Calculated properties

Formula	Symmetry	System	observed	Functional	Result
2H-tungsten disulphide	-	two-dimensional crystal, thickness of 2 layers	WS2 (R3m): ionisation energy = 5.74 eV (film, 1 layer)	PBE	VBM depth below vacuum 5.33 eV
NaLiCu2O4	P-1	-	-	SevenNet-l3i5 (machine-learned potential)	compression modulus 67 GPa
WMoNi4(100) surface	C2/m	thickness t = 15.2 Å	-	PBEsol	mean NN distance 2.511 Å; separation of the film's two opposite outermost atomic planes 13.84 Å; minimum nearest-neighbour distance 2.487 Å
Al2AsSb	P-4m2	Sn on the Sb site, x_Sn = 25%	-	PBEsol	lattice constant a 4.140 Å; cell parameter along the c axis 6.075 Å; mean distance between the dopant and its 4 nearest neighbours 2.629 Å; volume change per atom 0.093 %